Calculated properties

Crystal & Space group & Case & Method & Remark & Result & lab value \\
\hline
InNi5Te & P4/mmm & - & MACE-MPA-0 (machine-learned potential) & - & arithmetic mean of the Voigt and Reuss shear moduli 48.14 GPa; VRH Young's modulus 129.4 GPa; C11 171.9 GPa; C12 116.0 GPa; C13 120.4 GPa; C33 193.3 GPa & - \\
CuNb & P4/mmm & - & DFT-HSE06 & - & density of electronic states g(E) within roughly 0.2 eV on either side of the Fermi level 0.738 states/eV per atom; avg. Fermi velocity vF 5.396 10⁵ m/s & - \\
Ni3Ta4 & P6/mmm & - & DFT-PBEsol & - & ΘD (elastic) 395.9 K & - \\
WPbO3 & Pm-3m & - & DFT-r2SCAN & - & formation energy from the elements -1.64 eV per atom & - \\
ordered Mg0.5Zn0.5S0.75Te0.25 & Amm2 & -2.4% uniaxial strain along [010] & DFT-HSE06 & - & calculated E_gap 2.03 eV & - \\
AlTlZnSeTe3 & P1 & - & HSE12 & - & calculated min. direct gap 1.573 eV; orientationally averaged effective hole mass (harmonic average) 0.273 m₀; arithmetic mean of the Voigt and Reuss shear moduli 18.12 GPa; VRH Young's modulus 45.46 GPa; VRH Poisson's ratio 0.254; polycrystalline longitudinal sound velocity 3.086 km s⁻¹ & - \\
Sn2Cu2Ca & C2/m & - & DFT-PBEsol & - & lowest Γ-point phonon frequency excluding acoustic modes (imaginary reported as negative) 97.63 cm^-1 & - \\
La2MgSr & Fm-3m & - & DFT-HSE06 & - & formation energy from the elements 0.08 eV per atom & - \\
Cu4SO3 & I-42m & - & r²SCAN+D4 & - & formation energy from the elements -0.53 eV per atom & - \\
ordered LiAlS0.5Se1.5 & C2 & - & PET-OMAD-S+D3(BJ) (machine-learned potential) & - & arithmetic mean of the Voigt and Reuss shear moduli 17.18 GPa; VRH Young's modulus 45.65 GPa; VRH Poisson's ratio 0.328; polycrystalline longitudinal sound velocity 4.503 km s⁻¹; aggregate shear-wave velocity VS 2.276 km s⁻¹; ΘD (elastic) 275.0 K & - \\
IrCuK2H6 & P-3m1 & +1% biaxial strain in the (0001) plane, other dimensions held & vdW-DF-cx & without LO-TO splitting & highest optical phonon frequency at Γ 1931 cm^-1 & - \\
Al7As5Sb2 & R3m & at 1.5 GPa & DFT-r2SCAN & - & calculated min. direct gap 1.167 eV & - \\
Ni2RhSc3 & P4/mmm & - & DFT-PBEsol & - & lowest Γ-point phonon frequency excluding acoustic modes (imaginary reported as negative) 94.82 cm^-1; phonon-limited basal-plane resistivity at 300 K 10.61 μΩ·cm; phonon-induced electrical resistivity in the c direction at 300 K 7.429 μΩ·cm; EPC constant λ 0.204; electron MFP at 300 K 11.22 nm & - \\
GaPt2Ti & P6_3/mmc & - & DFT-HSE06 & without LO-TO splitting & highest optical phonon frequency at Γ 247 cm^-1 & - \\
Ba4N2HBr & R-3m & - & MACE-MPA-0 (machine-learned potential) & - & formation energy from the elements -0.90 eV per atom & - \\
RbSnH & P21/m & - & DFT-HSE06 & - & calculated min. direct gap 0.943 eV & - \\
AgLi2NaI4 & I-42m & -3% uniaxial strain along [110] & DFT-PBEsol & - & calculated min. direct gap 2.997 eV & - \\
ZnCu4Hf & F-43m & - & DFT (LDA) & - & density of electronic states g(E) within roughly 0.4 eV on either side of the Fermi level 0.282 states/eV per atom & - \\
AgCuTi4 & P4/mmm & on the lattice of Ti4AuAg & r²SCAN+SOC & - & density of electronic states g(E) within roughly 0.2 eV on either side of the Fermi level 0.586 states/eV per atom & - \\
AlCoMnTa & F-43m & at 1.5 GPa & DFT-r2SCAN & - & lowest Γ-point phonon frequency excluding acoustic modes (imaginary reported as negative) 217.0 cm^-1; directionally averaged lattice thermal conductivity κL at 300 K 27.53 W/m-K; isotopically pure lattice thermal conductivity κ_pure at 300 K, averaged over x, y and z 27.53 W/m-K & - \\
sphalerite-type cadmium(II) telluride & - & - & r²SCAN+SOC & - & cell volume per atom 35.2 Å³ per atom & volume = 34.01 Å³/atom (diffraction) \\
Cr2Ni & Fd-3m & on the lattice of Cr2Ir & DFT-PBEsol & - & mean NN distance 2.469 Å; average of the 16 shortest interatomic distances from the Ni site 2.768 Å & - \\
ZrMg2O4 & C2/m & - & QSGW & - & calculated E_gap 7.41 eV & - \\
spinel titanium(IV) sulfide & - & - & DFT (LDA) & - & formation energy from the elements -1.45 eV per atom & TiS2 (A (low-temperature solid), P-3m1): formation enthalpy = -407.1 kJ/mol (298 K) \\